Calculated properties

At the LAK level, silver selenogallate (space group P42/m) (in the AgAlSe2 lattice) shows a calculated VBM–CBM gap of 2.53 eV. When unstrained AgGaSe2 (I-42d) is measured, the band gap is 1.8 eV (powder, optical band gap).
At the DFT (LDA) level, LaMnGe (space group Pmmn) (spins parallel) shows a density of states within about 0.4 eV of the Fermi energy of 0.987 states/eV per atom, a spin polarization near EF of -41.40 % and a maximum local spin moment of 1.822 μ_B. As measured, LaMnGe (P4/nmm) has an ordered moment of 3.58 μB (for Mn, 2 K, neutron powder diffraction).
According to HSE03, NiMg2O3 (space group P-3m1) has a calculated VBM–CBM gap of 4.74 eV.
At the DFT (LDA) level, Cu3Pt (space group Pm-3m) (biaxially strained by -2% in the (110) plane) shows a density of states within about 0.2 eV of the Fermi energy of 0.443 states/eV per atom.
At the hybrid DFT (HSE06) level, ordered InAs0.5Sb0.5 (space group P4/nmm) (initial space group P4/nmm) shows a calculated VBM–CBM gap of 0.00 eV. Experiment gives InAs0.5Sb0.5 (alloy, zinc blende, F-43m) a band gap of 0.11 eV (film, 5 K, magneto-infrared transmission).
According to PET-OMat-S (machine-learned potential), Ga2Ru4MnMg (space group Immm) has a polycrystalline shear modulus in the Voigt-Reuss-Hill approximation of 84.16 GPa, a Young's modulus (Voigt–Reuss–Hill average) of 218.1 GPa, an ω_max(Γ) of the simulation cell of 341.0 cm⁻¹, an energy measured from that of the P4/mmm ordering with an unlike-pair fraction of 100% of 2.806 meV atom⁻¹, a ν (Hill average) of 0.296 and an isotropic aggregate VP of 5.599 km s⁻¹.
At the evGW@r2SCAN level, C13H11Br2N2Sb (space group Cm) shows a calculated VBM–CBM gap of 4.84 eV.
According to PET-OMAD-S (machine-learned potential), Ru5Ti2 (space group R-3m) has a wavenumber of the lowest-lying optical phonon at the Brillouin zone centre (negative if imaginary) of -68.91 cm⁻¹.
At the PET-OMat-S (machine-learned potential) level, In3AgNd (space group I4mm) shows an E_form of -0.31 eV per atom.
According to PET-MAD-S 1.6+D3(BJ) (machine-learned potential), stannic sulfide (space group R-3m) (biaxially strained by +1.5% in the (10-10) plane) has a strain energy of 2.552 meV atom⁻¹ and an average in-plane stress (tensile positive) of 1.135 GPa.
At the DFT (LDA) level, GeCl3F3Si (space group C2/m) (under an applied pressure of 2 GPa) shows an electron band mass of 0.88 m_0.
According to WC, CdGa4Sb4S (space group R3m) (+2.4% uniaxial strain along [11-20]) has a strain energy of 3.547 meV atom⁻¹ and a σ_uniaxial (tensile > 0) of 1.672 GPa.
According to HISS, PdIrCa (space group Imma) has an average volume per atom of 18.3 Å3/atom.
At the hybrid DFT (HSE06) level, HgZn2Co3Zr3 (space group Amm2) shows a calculated VBM–CBM gap of 0.00 eV.
According to PET-OMat-S (machine-learned potential), Sr3Al2Sn4 (space group C2/m) has an average volume per atom of 30.1 Å3/atom.
According to DFT (r2SCAN), MoIr5Si4 (space group P4/mmm) (remark: without LO-TO splitting) has an ω_max(Γ) of 453 cm⁻¹.
At the DFT (r2SCAN) level, Nb7Ta4 (space group P-1) (under an applied pressure of 9 GPa) shows a lattice parameter a of 2.827 Å, a unit cell dimension b of 7.082 Å, a c-axis length of 9.623 Å, a density of 12.03 g/cm³, a ⟨dNN⟩ of 2.796 Å and a shortest Ta–neighbor distance in the first coordination shell of 2.798 Å.
According to r2SCAN+D3(BJ), C2H6Se6 (space group P21/c) (uniaxial strain ∥ [010]: -1.5%) has a harmonic mean of the directional hole effective masses of 1.789 m_0, a strain energy of 0.092 meV atom⁻¹ and a σ_uniaxial (tensile > 0) of -0.166 GPa.
At the DFT (r2SCAN) level, ordered Mg0.25Hg0.25Zn0.5Te (space group Aem2) shows an E_form of -0.58 eV per atom.
According to EAM (force field), Pt9Zr2Mg (space group P4/mmm) has a K0 of 127 GPa.
At the rSCAN level, AlRuLa2O6 (space group R-3) (remark: doubtful: it includes the strain energy of another functional's geometry) shows an E_form of -3.04 eV per atom.
At the DFT-PBEsol level, PbGeIn2F10 (space group C2) (remark: doubtful) shows a harmonic mean of the directional hole effective masses of 3.595 m_0.
At the DFT (r2SCAN) level, NiCr4InSe8 (space group F-43m) shows an average volume per atom of 21.3 Å3/atom.
At the DFT-PBEsol level, ordered In0.375Ga0.625As (space group R3m) (ordered R3m structure with 12% unlike-atom pairs) shows an average volume per atom of 24.8 Å3/atom.